When WS2 (R3m) is measured, the optical gap is 1.95 eV (film, 1 layer, 295 K, micro-photoluminescence peak). When a two-dimensional crystal of rhombohedral WS₂ (5 layers) is calculated with PBE0@PBE, the computed band-gap energy is 2.08 eV.
Experimentally, ZnO (P63mc) has a band gap of 3.4 eV. When wurtzite ZnO (P63mc) is calculated with HSE06@PBE, the computed band-gap energy is 2.45 eV.
We ran SCAN on neutral Va_Cu (site 1 of 2) in Cu₃BiSe₂O₈Cl francisite (30-atom cell) and found that its net μ_spin per cell is 3 μB and its maximum local spin moment is 0.674 μB.
When neutral Hᵢ in triclinic Ga₃Al₃As₅Sb (P1, No. 1) (24-atom cell, from the pure elements) is calculated with revPBE (remark: doubtful: it includes the strain energy of another functional's geometry), the E_form is 1.90 eV.
We ran DFT (LDA) on the (11-20) surface of CdZnSe2 (R3m) (8.1 Å film) and found that its surface formation energy is 0.42 J m-2.
We ran DFT (r2SCAN) on neutral As_Ga (site 1 of 4) in monoclinic Ga₄Al₂As₅N (Pm, No. 6) (24-atom cell, from the pure elements) and found that its E_form is 1.99 eV.
When F_O in tetragonal CdO (P4₂/mnm, No. 136) (1 in 16) is calculated with DFT-PBE, the computed E_gap (HOMO-LUMO) is 0.000 eV.
When the (100) surface of Ta3WN4 (Imm2) (7.3 Å film) is calculated with DFT (r2SCAN), the surface formation energy is 2.94 J m-2.
When the (001) facet of tetragonal Li₂MnCoAs₂ (P4̄m2, No. 115) (6.2 Å film) is calculated with DFT-PBE (remark: doubtful), the mean nearest-neighbor separation is 2.520 Å, the vertical distance between the film's topmost and bottommost nuclei is 3.992 Å and the separation of the closest pair of atoms is 2.408 Å.
We ran rSCAN on neutral Bᵢ in tetragonal NbC (I4/mmm, No. 139) (under +1.6% of biaxial strain in the (001) plane, 32-atom cell, C-rich) (remark: doubtful: it includes the strain energy of another functional's geometry) and found that its E_form is 3.17 eV.
We ran MACE-MPA-0 (machine-learned potential) on GaBP2 (P-4m2) and found that its average volume per atom is 15.6 A^3/atom.
We ran DFT-PBEsol on the (010) facet of monoclinic GaAl₃N₄ (Cm, No. 8) (4.7 Å film) and found that its EA is 3.65 eV.